DFT results

Al₃Ca₃CuSi₂ (P6̄2m) was studied in OFR2, where its density of states within about 0.2 eV of the Fermi level equals 0.233 states/eV per atom.
In2PtAg (P4/mmm) was studied in PET-MAD-S 1.6 (machine-learned potential) (remark: doubtful: it relaxed to a cell whose proportions differ from the given one's by over 8%; without LO-TO splitting), where its top optical phonon equals 172 cm⁻¹.
TeTi (P6̄m2) was studied in r2SCAN, where its computed band gap equals 0.0 eV.
Within HSE06, HfTiSn2C4 (P3m1) is found to have a volume of 15 Å³ per atom.
Within r2SCAN, RhCu2Ga (P4/mmm) (+2% uniaxial strain along [110]) is found to have a volume of 13 Å³ per atom.
Within HSE06, CrSeTe (P3m1) is found to have a net moment of 0.9 μB per atom.
Within PBEsol, ZnAl4As4S (R3m) (on the lattice of ZnGa4As4S) (remark: without LO-TO splitting) is found to have a top optical phonon of 444 cm⁻¹.
Cu₂Ni₅Pd (I4/mmm) was studied in PBEsol, where its transverse speed of sound in a polycrystal equals 2.953 km/s and its elastic Debye temperature equals 440.1 K.
Within r2SCAN, Ag₂BaS₄Sn (I222) is found to have a lowest optical phonon at the zone centre (negative if imaginary) of 46.35 cm⁻¹.
Within r2SCAN, CdCu₂O₂S₂Sr₂ (I4/mmm) is found to have a hole mass (harmonic mean over directions) of 0.597 m_e.
Within r2SCAN, Al₂CuGaLa (I4mm) (+3% equibiaxial strain in (001)) is found to have a lattice constant a of 4.368 Å, a lattice constant c of 10.44 Å, a density of 5.439 g/cm³, a mean distance to the nearest neighbour of 2.607 Å, a shortest distance from Al to its first shell of neighbours of 2.473 Å and a longest distance from Al to its first shell of neighbours of 3.088 Å.
AlTi₂ (P6₃/mmc) was studied in LDA, where its energy of formation equals -0.3 eV per atom.
Within r2SCAN, MgTe (R3m) (at p = 2 GPa) is found to have a computed band gap of 3.4 eV. Experiment gives MgTe (phase not stated) at ambient pressure a band gap of 3.5 eV (approximate).
Within r2SCAN, Ba4SrAu2O8 (I4/mmm) is found to have a lattice constant a of 8.554 Å, a lattice constant c of 6.987 Å, a density of 7.528 g/cm³, a mean distance to the nearest neighbour of 2.267 Å and a mean distance from O to its nearest neighbour of 2.046 Å.
Within OFR2, ZnAlSbTe (R3m) is found to have an energy of formation of -0.3 eV per atom.
O₈SnSrV₂ (P3̄m1) (-4.5% equibiaxial strain in (112̄0)) was studied in HSE06, where its computed band gap equals 4.8 eV.
Mg3Ru (P63/mmc) was studied in MACE-MPA-0 (machine-learned potential), where its shear modulus (Hill average) equals 27.99 GPa, its Young's modulus (Hill average) equals 74.47 GPa, its elastic constant C11 equals 105.3 GPa, its elastic constant C12 equals 68.64 GPa, its elastic constant C13 equals 38.62 GPa and its elastic constant C33 equals 157.1 GPa.
Within HSE06, CoNiSi2 (P4mm) (on the lattice of PtNiSi2) is found to have a net moment of 0.3 μB per atom.
BeZnSe2 (P-4m2) (-1% uniaxial strain along [001]) was studied in r2SCAN, where its computed band gap equals 3.1 eV.
BGaIn₂Sb₄ (Pmm2) was studied in PET-OMAD-S (machine-learned potential) (remark: without LO-TO splitting), where its top optical phonon equals 491 cm⁻¹.
Within r2SCAN, CHfSV (P6̄m2) is found to have a density of states within about 0.2 eV of the Fermi level of 0.435 states/eV per atom.
Within HSE06, O₄SnSr₃ (Amm2) is found to have a density of 5.418 g/cm³, a mean distance to the nearest neighbour of 2.344 Å, a lattice constant a of 5.005 Å, a lattice constant b of 7.508 Å, a lattice constant c of 7.269 Å and a mean distance from the Sn site to its 6 nearest neighbours of 2.576 Å.
Al₂As₄Ga₃P (R3m) (under uniaxial strain of -0.8% in the [112̄0] direction) was studied in PET-OMat-S+D3(BJ) (machine-learned potential), where its lowest optical phonon at the zone centre (negative if imaginary) equals 43.28 cm⁻¹.
GaInPSb (P3m1) was studied in PET-OMat-S (machine-learned potential), where its volume equals 28 Å³ per atom.
Within rVV10, S₅Se₃W₄ (Pm) is found to have an energy of formation of -0.6 eV per atom.
Within rVV10, F₆NS₂Sb (C2/m) (at p = 1 GPa) is found to have a volume of 16 Å³ per atom.
Mo₃N₄W (P3m1) was studied in r2SCAN, where its density of states within about 0.2 eV of the Fermi level equals 0.662 states/eV per atom.
Zn7S2Se3Te2 (R3m) was studied in PET-MAD-S 1.6+D3(BJ) (machine-learned potential), where its shear modulus (Hill average) equals 29.47 GPa, its Young's modulus (Hill average) equals 76.31 GPa, its elastic constant C11 equals 107.2 GPa, its elastic constant C12 equals 41.16 GPa, its elastic constant C13 equals 35.96 GPa and its elastic constant C33 equals 117.8 GPa.
TiNiAg (I4mm) was studied in PBEsol, where its volume equals 14 Å³ per atom.
Within DSH, Ba₂Br₂HgO₂ (C2/m) (under uniaxial strain of +2.4% in the [001] direction) is found to have a computed band gap of 6.2 eV.
Within PBEsol, GeSi₃ (R3m) (remark: without LO-TO splitting) is found to have a top optical phonon of 492 cm⁻¹. When Si0.75Ge0.25 (diamond-type random alloy, Fd-3m) is measured, the highest zone-centre phonon is 502 cm⁻¹ (film, 300 K, Raman scattering).
Cu3BiS2Te2 (Cmm2) was studied in r2SCAN, where its density equals 6.265 g/cm³, its mean distance to the nearest neighbour equals 2.450 Å, its lattice constant a equals 8.107 Å, its lattice constant b equals 8.341 Å, its lattice constant c equals 5.636 Å and its mean distance from the Bi site to its 2 nearest neighbours equals 2.690 Å.